DFT results

orthorhombic GaAlNSb [Pmc2_1] by DFT (PBEsol) → bulk elastic modulus 88 GPa
TaRu5Si4 [P4/mmm], +1.5% biaxial strain in the (110) plane by optB88-vdW → average volume per atom 13.6 Å³/atom
TiAg2 [P6/mmm] by MS1 → average volume per atom 16.8 Å³/atom
Cu3GaS4 [I-42m] by DFT (PBEsol) → bulk elastic modulus 92 GPa
tetragonal W3NbGeSi7 [P4mm] by r2SCAN meta-GGA → average DOS within approximately ±0.4 eV of the Fermi level 0.182 states/eV per atom
trigonal InAl2NP2 [P3m1] by HSE06 hybrid DFT → calculated E_g^dir 0.839 eV
orthorhombic BaCaIrAgN [Imma], (001)-plane biaxial strain: +1% by HSE06 hybrid DFT → average volume per atom 22.8 Å³/atom
rhombohedral GaN [R3m], (0001)-plane biaxial strain: -0.8% by r2SCAN meta-GGA → static dielectric constant κ 9.7 [measured: unstrained GaN (wurtzite, P63mc): static permittivity = 9]
GaBr2I [P63/mmc], -1% biaxial strain in the (11-20) plane by WC → average volume per atom 39.5 Å³/atom
bcc SF6 [Im-3m], pressurized to 2 GPa by DFT-LDA (remark: without LO-TO splitting) → top zone-centre optical mode 887 cm⁻¹
monoclinic Ga3AlN2As2 [Cm] by HSE06 hybrid DFT → average DOS within approximately ±0.2 eV of the Fermi level 0.081 states/eV per atom
tetragonal Ta2PdSb3 [P-4m2] by OFR2 → average DOS within approximately ±0.2 eV of the Fermi level 0.653 states/eV per atom
tetragonal MoPd2 [I4/mmm] by RPA@r2SCAN → enthalpy of formation 0.01 eV atom⁻¹
rhombohedral CdGeBr6 [R-3], lattice parameters set to CdSiBr6 values by DD-r2SCANH → calculated E_gap 2.00 eV
tetragonal MgY2Ag [P4/mmm] by HISS (remark: without LO-TO splitting) → top zone-centre optical mode 232 cm⁻¹
tetragonal BaSrAg [I4mm] by HSE06 hybrid DFT → calculated E_gap 0.00 eV
tetragonal Ni2CuAl [I4/mmm] by rev-vdW-DF2 → enthalpy of formation -0.40 eV atom⁻¹ [measured: Ni2CuAl (alloy, Pm-3m): formation enthalpy = -155.6 kJ/mol (high-temperature direct reaction calorimetry)]
monoclinic Rb2Li2ThO4 [C2/m], (010)-plane biaxial strain: +1.5% by DFT (PBEsol) (remark: without LO-TO splitting) → top zone-centre optical mode 553 cm⁻¹
tetragonal BeZn2CdSe4 [P-42m] by r2SCAN meta-GGA → minimum optical phonon frequency ω_min at the Γ point (imaginary modes negative) 59.26 cm⁻¹, ε_∞ (isotropic average) 6.237, polarization-averaged long-wavelength refractive index 2.497
monoclinic BeCdZn2Te4 [Cm] by HSE06 hybrid DFT → calculated E_gap 2.23 eV
monoclinic Al2S3 [Cc] by BEEF-vdW → average volume per atom 22.5 Å³/atom
Cs2ZrI6 [Fm-3m] by HSE06 hybrid DFT → average volume per atom 47.2 Å³/atom
cubic YZrLi2 [Fm-3m], lattice parameters set to YZrZn2 values by HISS (remark: doubtful) → Fermi velocity averaged over the Fermi surface 3.080 10⁵ m/s
orthorhombic MgZn2Te3 [Imm2] by r2SCAN+D3(BJ)-ATM → calculated E_gap 2.18 eV
orthorhombic Si2Se [Cmcm], pressurized to 2 GPa by optB86b-vdW → average volume per atom 21.8 Å³/atom
tetragonal Ag2CdSiSe4 [I-42m], uniaxial strain ∥ [001]: -0.5% by rMS-RPBEl → elastic strain energy 0.073 meV atom⁻¹, uniaxial stress σ (positive in tension) -0.143 GPa
tetragonal Cd2GeSiP4 [I-4] by DFT (PBEsol) → enthalpy of formation -0.16 eV atom⁻¹
trigonal HgCd5S2Te4 [P3m1] by r2SCAN meta-GGA → average volume per atom 31.9 Å³/atom
delafossite YCuO2 [R-3m], uniaxial strain ∥ [11-20]: -1% by r2SCAN+D3(BJ) → static dielectric constant κ 10.1
hexagonal SiC [P-6m2], uniaxial strain ∥ [11-20]: -1% by rev-vdW-DF2 → elastic strain energy 2.044 meV atom⁻¹, uniaxial stress σ (positive in tension) -4.730 GPa
rhombohedral YZrFeAl3 [R3m] by DFT (PBEsol) → polycrystalline shear wave velocity 3.581 km/s, Θ_D (elastic) 455.6 K
TaMoS3Te [P3m1], -2% biaxial strain in the (0001) plane by r2SCAN+D3(BJ) (remark: doubtful: two programs disagree under rVV10) → average DOS within approximately ±0.2 eV of the Fermi level 0.371 states/eV per atom, maximum atom-resolved spin moment 0.363 μ_B, elastic strain energy 10.19 meV atom⁻¹